Computed values

Formula; Symmetry; System; observed; Method; Remark; Result
AgScTe2; P-3m1; -; -; r2SCAN+rVV10; -; magnetization M 0.00 μB per atom
NdNi2Ge2; I4/mmm; -; -; DFT (r2SCAN); -; "density ρ 8.11 g cm⁻³; E_compound − E_competing phases -47 meV per atom; DOS at the Fermi level 0.66 per eV per atom"
BaTa6O16; Amm2; -; -; hybrid DFT (HSE06); -; "calculated smallest direct gap 4.49 eV; density ρ 8.17 g cm⁻³; E_compound − E_competing phases 7 meV per atom"
ErTaC2; R-3m; -; -; DFT (r2SCAN); 4f levels left out; calculated band gap 0.00 eV
SrAlTaO5; C2/c; neutral O vacancy defect (Vac_O), under oxygen-rich conditions; -; DFT (r2SCAN); -; defect formation enthalpy ΔHf 6.70 eV
Sr12Al14O33; I-4; Zn at the Al position (Zn_Al); -; the study of a defect (r2SCAN, against HSE06's band edges, with one trapped carrier's self-interaction removed); -; defect formation enthalpy at mid-gap EF under the growth conditions most favourable to the defect -0.48 eV
Al2Se2S; Cc; -; -; r2SCAN+rVV10; -; magnetization M 0.00 μB per atom
Ba2W2N5(0 0 1) surface; P21/c; -; -; DFT (r2SCAN); -; specific surface energy 0.59 J m-2
UMoC2; Pnma; (110) surface; -; DFT (r2SCAN); -; work function φ 3.49 eV
BiSb7Te12; C2/m; Sb vacancy defect (Vac_Sb); -; a hydrogen-like model (on r2SCAN+rVV10's band mass); a hydrogen-like estimate; HSE06 depth of the defect's deepest level from the nearer band edge 0.01 eV
Ca3Pd2; R-3; -; -; BEEF-vdW; -; ΔHf -0.66 eV/atom
Ba3SrSb2O9; P63/m; -; -; DD-r2SCANH with spin-orbit coupling; -; DD-r²SCANH Eg(min. direct) − Eg(fundamental) 0.14 eV
Sr3NbO6; P21/c; -; -; DFT (r2SCAN); -; ΔHf -2.91 eV/atom
Ag3SbS4; Pmn21; -; -; DFT (r2SCAN); -; "density ρ 4.91 g cm⁻³; E_compound − E_competing phases 11 meV per atom; cohesion energy 3.04 eV/atom"
Mn13Fe2(0 1 -1) surface; P-1; -; -; DFT (r2SCAN); -; work function φ 3.98 eV
VMoC(01-12) surface; P3m1; -; -; DFT (PBEsol); -; specific surface energy 2.93 J m-2
YZr3N; Pm-3m; -; -; DFT (r2SCAN); -; "density ρ 6.25 g cm⁻³; E_compound − E_competing phases 195 meV per atom; cohesion energy 5.83 eV/atom; DOS at the Fermi level 0.95 per eV per atom"
La2NiTiO6; P21/c; -; ordered moment = 2.05 μB (for Ni, 1.5 K, neutron powder diffraction); r2SCAN+U; -; "largest atomic magnetic moment 1.69 μ_B; saturation magnetization 0.00 T; energy gain of the FM state over the most stable alternative spin configuration -6 meV per magnetic atom"
La8Zn7C8Sb; Cm; -; -; DFT (r2SCAN); -; B0 67 GPa
defect chalcopyrite CdGa2Te4; I-4; -; -; DD-r2SCANH with spin-orbit coupling; -; DD-r²SCANH Eg(min. direct) − Eg(fundamental) 0.34 eV
Hf2TiO6; P42/mnm; neutral Hf vacancy defect (Vac_Hf), under hafnium-rich conditions; -; DFT (r2SCAN); -; defect formation enthalpy ΔHf 15.69 eV
Na2ZnP2O7; P21/c; -; -; DFT (r2SCAN); -; "density ρ 3.02 g cm⁻³; E_compound − E_competing phases 30 meV per atom; cohesion energy 4.83 eV/atom"
CaSn4Te5(0 0 1) surface; I4/mmm; against: InP; -; band alignment in G0W0 (on r2SCAN's bands); about 0.5 eV more on a face of like energy; "G0W0 ionization potential 4.50 eV; EA (G0W0) 3.87 eV; G0W0 hole injection barrier from InP -1.49 eV; minimum carrier injection barrier from InP in G0W0 -1.49 eV"
Sc6CN2(1 0 0) surface; C2/m; -; -; DFT (r2SCAN); -; specific surface energy 1.28 J m-2
CaNiIn4; Cmcm; -; -; r2SCAN+rVV10; -; "degree of elongation of the equilibrium particle shape 1.01; flatness of the equilibrium crystal shape 1.021; largest {hkl} Wulff area fraction 33 %; weighted surface energy γ̄ (Wulff shape) 1.01 J m-2; formation energy at a particle size of 5 nm -0.214 eV/atom; Wulff crystal sphericity 0.96"
Mg2ZnO3; Cmc21; -; -; HSEsol; -; calculated band gap 4.26 eV
Zr3GaO(1 3 2) surface; Cmcm; -; -; DFT-LDA; -; work function φ 3.82 eV
BaAs2O6; C2/c; -; -; hybrid DFT (HSE06); -; ΔHf -1.80 eV/atom
TaPt6Zn; P4/mmm; -; -; DFT (PBEsol); -; magnetization M 0.00 μB per atom
Fe3Co4(1 1 0) surface; I4/mmm; -; -; DFT (r2SCAN); -; non-dissociative H2O adsorption energy with the r2SCAN functional -0.56 eV
PbLa3I3(1 0 0) surface; I4132; -; -; DFT (r2SCAN); on (100), next to La; r2SCAN energy of CH4 fragments coadsorbed on neighboring sites 0.10 eV
Be2TeSe; I-42d; -; -; DFT (r2SCAN); -; calculated smallest direct gap 2.62 eV